Simulation summary

We ran SevenNet-0 (machine-learned potential) on Ba2 O1 Te1 in No. 156 (at p = 1.5 GPa) (remark: without LO-TO splitting) and found that its highest optical phonon frequency at Γ is 312 cm⁻¹.
We ran DFT-PBEsol on CsCl-type ZnAg (remark: without LO-TO splitting) and found that its highest optical phonon frequency at Γ is 162 cm⁻¹.
We ran MACE-MPA-0 (machine-learned potential) on Au1 Bi1 Pd1 Sn1 in No. 156 (remark: without LO-TO splitting) and found that its highest optical phonon frequency at Γ is 158 cm⁻¹.
As measured, unstrained SiC (3-layer polytype, F-43m) has a highest zone-centre phonon of 795 cm⁻¹ (Raman). We ran PET-OMat-S (machine-learned potential) on 4H-SiC in P63mc (-1.6% uniaxial strain along [0001]) (remark: without LO-TO splitting) and found that its highest optical phonon frequency at Γ is 929 cm⁻¹.
We ran DFT-PBE on CuPt-type In₀.₅Ga₀.₅As (remark: without LO-TO splitting) and found that its highest optical phonon frequency at Γ is 235 cm⁻¹.
Measurements on GaAs (P63mc) find a highest zone-centre phonon of 267 cm⁻¹ (nanostructure, Raman scattering at room temperature). When wurtzite GaAs in P63mc is calculated with GFN1-xTB (tight binding) (remark: without LO-TO splitting), the highest optical phonon frequency at Γ is 216 cm⁻¹.
When Co6PtPd in P4/mmm is calculated with EAM (force field) (remark: without LO-TO splitting), the highest optical phonon frequency at Γ is 278 cm⁻¹.
When B2 PdAl in No. 221 (+1% isotropic strain within the (110) plane) is calculated with DFT-PBEsol (remark: without LO-TO splitting), the highest optical phonon frequency at Γ is 244 cm⁻¹.
When InGaAl2Sb4 in P3m1 (-3% biaxial strain in the (0001) plane) is calculated with DFT-PBEsol (remark: without LO-TO splitting), the highest optical phonon frequency at Γ is 328 cm⁻¹.
We ran MACE-MPA-0 (machine-learned potential) on C2 Co3 Mg2 Ni3 in No. 47 (remark: without LO-TO splitting) and found that its highest optical phonon frequency at Γ is 529 cm⁻¹.
We ran DFT-PBE on Ag3 Cu1 Sn4 in No. 164 (remark: without LO-TO splitting) and found that its highest optical phonon frequency at Γ is 189 cm⁻¹.
When ordered Hg₀.₅Zn₀.₅Se in No. 156 is calculated with PET-OMat-S (machine-learned potential) (remark: without LO-TO splitting), the highest optical phonon frequency at Γ is 194 cm⁻¹.